First-principles data

Y3CoTe (P21/m) | DFT-r2SCAN | volume: 26.0 Å³ per atom
SrSiO3 (strontium metasilicate) (R-3m) | SevenNet-l3i5+D3(BJ) (machine-learned potential) | volume: 10.6 Å³ per atom [expt.: SrSiO3 (C2/c): volume 14.87 Å³/atom (293 K, diffraction)]
Ta4C2N (R-3m) | DFT-r2SCAN | volume: 12.3 Å³ per atom
MnCo2NiPt4 (Fmm2) | DFT-r2SCAN | volume: 13.7 Å³ per atom
HfNiGe2 (P21/m) | DFT-HSE06 | volume: 15.7 Å³ per atom
Ac2S2Te (P-3m1) | r²SCAN+SOC | volume: 33.5 Å³ per atom
Re6Fe6Al3Ga (Fmm2) | DFT-r2SCAN | volume: 13.5 Å³ per atom
Pt3Ti2NiAl9 (R3) | EAM (force field) | volume: 17.5 Å³ per atom
TiNb2TaCo4Si4 (Pmm2) | DFT-HSE06 | volume: 13.2 Å³ per atom
LaAg2Al2 (P4/nmm) | PET-MAD-S 1.6 (machine-learned potential) | volume: 21.1 Å³ per atom
Sc2BiSe (R-3m) | PET-MAD-S 1.6 (machine-learned potential) | volume: 23.5 Å³ per atom
InO (I4/mmm) | MACE-MPA-0+D3(BJ) (machine-learned potential) | volume: 18.6 Å³ per atom
V3Fe2 (P4/mmm) | SevenNet-0 (machine-learned potential) | volume: 12.2 Å³ per atom
MgCu2SiS2Se2 (Fmm2) | DFT-HSE06 | volume: 20.5 Å³ per atom
CsICl6 (R-3m) | DFT-HSE06 | volume: 35.0 Å³ per atom
SrCa5Sn10 (Amm2) | DFT-r2SCAN | volume: 29.0 Å³ per atom
SrAgBi (R-3m) | DFT-PBEsol | volume: 29.1 Å³ per atom [expt.: SrAgBi (P63/mmc): volume 29.10 Å³/atom (diffraction)]
LaCoC (P21/c) | DFT-PBEsol | volume: 15.1 Å³ per atom
Ba3AlO (Pm-3m) | DFT-PBEsol | volume: 31.2 Å³ per atom
YMn2PN (Cmcm) | PET-OMat-S (machine-learned potential) | volume: 12.8 Å³ per atom
Ir2Co3Rh (Pmm2) | DFT-PBEsol | volume: 12.2 Å³ per atom
BaNi2P4 (I4/mmm) | DFT-HSE06 | volume: 17.3 Å³ per atom
ZrV3Co2 (Fmm2) | DFT-r2SCAN | volume: 13.8 Å³ per atom
HfNiSi3 (Cmmm) | MACE-MPA-0 (machine-learned potential) | volume: 15.1 Å³ per atom